formula, space group, case, method, remark, result, experiment
AgCu2Sn, "Amm2, #38", -, DFT (PBEsol), -, maximum first-shell bond length around copper 3.047 Å, -
Mg5ZnO6, "Cmmm, #65", -, DFT (PBEsol), -, unit cell dimension a 4.221 Å; cell parameter along the b axis 12.67 Å; c-axis lattice parameter 4.221 Å; density 4.163 g/cm³; mean NN distance 2.102 Å, -
MgPd3, "Cmmm, #65", uniaxial strain ε = -3.6% along [001], DFT (PBE), -, atomic volume 15.4 Å3/atom, -
Zr2CN, R-3m, -1.5% biaxial strain in the (0001) plane, DFT (PBEsol), -, unit cell dimension a 3.215 Å; c-axis lattice parameter 16.16 Å; density 7.183 g/cm³; mean NN distance 2.289 Å; smallest first-neighbour distance of carbon 2.286 Å; maximum first-shell bond length around carbon 2.286 Å, -
CeAg2Ga2, "I4/mmm, #139", -, SCAN, doubtful, density of states within about 0.2 eV of the Fermi energy 0.741 states/eV per atom; degree of spin polarisation around EF 28.67 %, -
Au3In, Fm-3m, -, r2SCAN meta-GGA, without LO-TO splitting, ω_max(Γ) 117 1/cm, -
tetragonal PbTiO3, P4mm, at 8 GPa, PBE0, -, computed bandgap 3.43 eV, -
NbPI, "P-6m2, #187", -, DFT (PBEsol), -, density of states within about 0.4 eV of the Fermi energy 0.559 states/eV per atom, -
Co3NiSi8, "Cmmm, #65", pressurized to 4 GPa, DFT (PBE), -, maximum first-shell bond length around nickel 2.336 Å; dilatation ΔV/V -2.159 %, -
NdS, Fm-3m, +1% biaxial strain in the (001) plane, DFT (PBE), -, density of states within about 0.2 eV of the Fermi energy 1.733 states/eV per atom; average vF 1.389 10⁵ m/s; degree of spin polarisation around EF 83.65 %; maximum local spin moment 3.223 μB; E(ε) − E(0) 1.684 meV per atom; mean in-plane stress σ∥ (positive = tensile) 1.199 GPa, -
ordered Sn0.5Ge0.25Si0.25, "Pm, #6", -, r2SCAN meta-GGA, -, atomic volume 27.9 Å3/atom, -
2H-silicon carbide, -, uniaxial strain ε = -0.5% along [0001], DFT (PBE), -, atomic volume 10.5 Å3/atom, unstrained SiC (P63mc): volume = 10.34 Å³/atom (diffraction)
ordered Hf0.5Zr0.5S2, -, "isolated sheet, +2% in-plane uniaxial strain perpendicular to the shortest lattice vector", optB88-vdW, doubtful, me* 0.44 m₀, -
AlV, "P-6m2, #187", biaxially strained by -0.75% in the (0001) plane, DFT (PBEsol), -, unit cell dimension a 2.710 Å; c-axis lattice parameter 4.389 Å; density 4.635 g/cm³; mean NN distance 2.695 Å; smallest first-neighbour distance of aluminum 2.695 Å; maximum first-shell bond length around aluminum 2.710 Å, -
cubic CsO4Cl, F-43m, "+2.4% biaxial strain in the (001) plane, other dimensions held", PET-MAD-S 1.6 (machine-learned potential), -, lowest zone-center optical phonon frequency (negative if imaginary) 46.69 1/cm, -
InLiO, "C2/m, #12", -, rev-vdW-DF2, -, atomic volume 17.0 Å3/atom, -